* cubic Pd$_{7}$Cd (#225): MS-B86bl volume 15.2 Å³/atom
* SbBr3 (P-1), at 1 GPa: HSE06+D3(BJ) volume 31.6 Å³/atom [expt.: SbBr3 (P212121) at ambient pressure: volume 34.39 Å³/atom (diffraction)]
* cubic MnGa$_{4}$ (#229), P = 2 GPa: DFT (PBEsol) volume 16.5 Å³/atom
* rhombohedral RbLaO$_{2}$ (#166): PET-OMAD-S (machine-learned potential) volume 19.2 Å³/atom [expt.: volume 19.82 Å³/atom (diffraction)]
* stannite Cu2CdGeSe4 (I-42m), -3.6% biaxial strain in the (001) plane: PBE0+SOC volume 22.7 Å³/atom
* rhombohedral ordered Mg$_{0.4}$Hg$_{0.6}$Se$_{0.6}$Te$_{0.4}$ (#160), biaxial ε$_{∥}$ = +1.5%, (0001) plane: DFT (r2SCAN) volume 31.3 Å³/atom
* CaO (P63/mmc), +0.75% biaxial strain in the (0001) plane: DFT (r2SCAN) volume 13.9 Å³/atom [expt.: unstrained CaO (Fm-3m): volume 13.97 Å³/atom (293 K, diffraction)]
* trigonal ordered Sn$_{0.25}$Si$_{0.75}$ (#164), P = 1.5 GPa: GFN1-xTB (tight binding) volume 23.7 Å³/atom
* tetragonal BeCd$_{3}$S$_{4}$ (#121): DFT (r2SCAN) volume 22.1 Å³/atom
* orthorhombic NiCuAl (#63), biaxial ε$_{∥}$ = +1.2%, (010) plane: DFT (r2SCAN) volume 11.8 Å³/atom
* orthorhombic RhAs (#62): DFT (PBEsol) volume 15.3 Å³/atom [expt.: volume 15.09 Å³/atom (diffraction)]
* hexagonal Zr$_{2}$MoC (#187): HISS volume 16.6 Å³/atom
* Ti2SSeTe2 (Pm): optB88-vdW volume 24.8 Å³/atom
* tetragonal ordered CsNaSe$_{0.5}$Te$_{0.5}$ (#99): hybrid DFT (HSE06) volume 37.3 Å³/atom
* cubic HfIrCo$_{4}$ (#216): DFT (PBEsol) volume 12.4 Å³/atom
* orthorhombic Cr$_{2}$Mn (#63), biaxial ε$_{∥}$ = +0.8%, (010) plane: DFT (r2SCAN) volume 11.1 Å³/atom
* rhombohedral Na$_{2}$SrSnBr$_{6}$ (#146): DFT (LDA) volume 30.6 Å³/atom
* ZrCu2Zn (Fm-3m): mBEEF volume 14.6 Å³/atom [expt.: volume 14.75 Å³/atom (diffraction)]
* tetragonal SrCa$_{2}$LaNi (#123), biaxial ε$_{∥}$ = -1.5%, (100) plane: hybrid DFT (HSE06) volume 36.2 Å³/atom
* rhombohedral La$_{6}$WO$_{12}$ (#148): PET-OMAD-S (machine-learned potential) volume 16.3 Å³/atom
* monoclinic ordered AlP$_{0.6}$As$_{0.4}$ (#5): AM05 volume 21.5 Å³/atom
* LuH2Br (R-3m): DFT (LDA) volume 13.7 Å³/atom
* monoclinic SrCa$_{2}$Ga$_{2}$As$_{4}$ (#12): PET-OMat-S (machine-learned potential) volume 27.2 Å³/atom
* cubic Rh$_{2}$CuPb (#225): r2SCAN-L volume 15.7 Å³/atom
* rhombohedral In$_{2}$S$_{2}$Te (#160): vdW-DF2 volume 28.6 Å³/atom
* orthorhombic ordered W$_{1.5}$Mo$_{0.5}$Rh (#42): DFT (r2SCAN) volume 15.7 Å³/atom
* monoclinic Sc$_{2}$BiS (#12): DFT (PBEsol) volume 21.1 Å³/atom
* triclinic AlSeH (#1): r2SCAN+D3(BJ) volume 21.4 Å³/atom
* tetragonal BeCu$_{2}$Br$_{4}$ (#121): PET-OMat-S+D3(BJ) (machine-learned potential) volume 22.8 Å³/atom
* cubic ScCuIn (#216): DFT (r2SCAN) volume 20.3 Å³/atom
* cubic Ca$_{2}$AgCd (#225): r2SCAN+SOC volume 26.4 Å³/atom
* cubic ZrO2 (Fm-3m): r2SCAN+D3(BJ)-ATM volume 10.9 Å³/atom [expt.: volume 11.34 Å³/atom (diffraction)]